crystal; symmetry; functional; result; expt.
HfMnCsAsS2; Cmcm, orthorhombic; HSE06; "computed direct gap Eg^dir 0.96 eV; crystal density 5.25 g/cc"; -
BaCo2Se4; I4/m; r2SCAN; "crystal density 5.53 g/cc; signed distance to the hull of all other phases (positive above) 118 meV per atom; atomisation energy per atom 3.89 eV atom⁻¹; N(EF) 0.75 per eV per atom"; -
CaMnInO4; Imma; r2SCAN+U+rVV10; "crystal density 4.93 g/cc; signed distance to the hull of all other phases (positive above) 115 meV per atom"; -
Ba2CrWO6; I4/mmm; r2SCAN+U; V/N 13.8 Å³ per atom; -
OsLaCa2O6; Pc, monoclinic; r2SCAN; "crystal density 6.29 g/cc; atomisation energy per atom 6.06 eV atom⁻¹"; -
lanthanum cobaltite; Pm-3m, cubic; r2SCAN+U; "crystal density 7.15 g/cc; signed distance to the hull of all other phases (positive above) 36 meV per atom; N(EF) 0.10 per eV per atom"; LaCoO3 (R-3c): density = 7280 kg/m³ (298 K, from lattice constants)
gallane; P21/c, monoclinic; r2SCAN+D4; V/N 14.2 Å³ per atom; -
barium zinc fluoride; I41/a, tetragonal; r2SCAN; V/N 16.6 Å³ per atom; BaZnF4 (Cmc21): volume = 14.83 Å³/atom (150 K, diffraction)
K3Sb2Te3; R3, rhombohedral; r2SCAN+rVV10; magnetization M 0.00 μ_B/atom; -
lithium iron(III) oxide; P21, monoclinic; r2SCAN+U; V/N 11.5 Å³ per atom; -
In2Rh2La; P4/nmm, tetragonal; r2SCAN; formation enthalpy -0.64 eV atom⁻¹; -
potassium metaarsenate; Pbcm, orthorhombic; G0W0 from r2SCAN, before the exciton; computed fundamental gap from G0W0 without electron–hole interaction 6.28 eV; -
rhenium dinitride; P21/c, monoclinic; r2SCAN; V/N 8.9 Å³ per atom; -
calcium peroxide; Pna21, orthorhombic; GW (G0W0 from r2SCAN); computed band gap 7.04 eV; -
Hg3CsCl5; I4mm, tetragonal; HSE06; computed band gap 1.98 eV; -
Ba3P14; C2, monoclinic; r2SCAN+rVV10; "crystal density 3.05 g/cc; atomisation energy per atom 3.85 eV atom⁻¹"; -